{"formula": "FeZn2As2O8", "sg": "P21/c", "xc": "PBE+U", "largest spin moment on one atom [μB]": 3.760}
{"formula": "BaAg₂Pb", "sg": "R3̄m, no. 166", "xc": "r2SCAN+D3(BJ)", "density of states within about 0.2 eV of the Fermi level [states/eV per atom]": 0.286, "mean Fermi velocity [10⁵ m/s]": 7.246}
{"formula": "Hf₄ZrO₁₀", "sg": "C2/m, no. 12", "xc": "HSE06@PBE", "theoretical smallest direct gap [eV]": 5.604}
{"formula": "orthorhombic silicon diselenide", "xc": "r2SCAN+D3(BJ)", "lattice constant a [Å]": 5.947, "lattice constant b [Å]": 9.666, "lattice constant c [Å]": 5.839, "density [g/cm³]": 3.681, "mean distance to the nearest neighbour [Å]": 2.280, "shortest distance from Si to its first shell of neighbours [Å]": 2.280, "measured": "a = 6.003 Å (quoted from Pearson's Handbook, on the paper's own axes), density = 3.65 g/cm³"}